Crystal & Space group & Theory & V/N [Å³ per atom] & experimental value \\
\hline
cubic Li2 Mg1 Pb1 & #225 & r2SCAN & 19.4 & volume 19.49 Å³/atom (diffraction) \\
hcp lead & #194 & r2SCAN & 30.9 & volume 29.31 Å³/atom (diffraction) \\
tetragonal F1 O1 Pb1 Tl1 & #129 & r2SCAN+rVV10 & 21.2 & - \\
tetragonal Br1 Cl2 Cu1 Tl1 & #140 & r2SCAN+rVV10 & 23.9 & - \\
tetragonal Be1 Mg1 Se2 & #122 & r2SCAN+rVV10 & 21.1 & - \\
rhombohedral O12 Pb1 Sn3 Zn4 & #146 & r2SCAN+rVV10 & 11.4 & - \\
monoclinic sodium hafnate & #12 & r2SCAN & 12.2 & - \\
tetragonal Ge4 La3 Rh4 & #139 & PBEsol & 19.8 & - \\
monoclinic Cl2 O2 Sr2 & #12 & r2SCAN+rVV10 & 21.6 & - \\
hexagonal Ge1 Ru1 Sc1 & #189 & r2SCAN & 16.1 & - \\
La2W2C3 & C2/m & r2SCAN & 16.5 & - \\
orthorhombic Al3 Pd1 & #62 & r2SCAN & 16.2 & - \\
orthorhombic F7 La1 Sr2 & #44 & r2SCAN & 14.9 & - \\
cubic Ga1 Ge1 Ni1 & #216 & r2SCAN & 14.8 & - \\
trigonal La1 Os4 Zr1 & #164 & PBE & 18.1 & - \\
NaAlS2 & I-42d & r2SCAN+rVV10 & 22.1 & - \\